DFT results

| crystal | symmetry | case | method | theoretical band gap [eV] | observed |
|---|---|---|---|---|---|
| NbAs | I41md | +0.75% shear strain between [100] and [001] | HSE03 | 0.00 | unstrained NbAs (I41md): band gap 0 eV (a metal, no gap) |
| HfO₈Ru₂Ta | C2/m, no. 12 | - | HSE06 | 0.00 | - |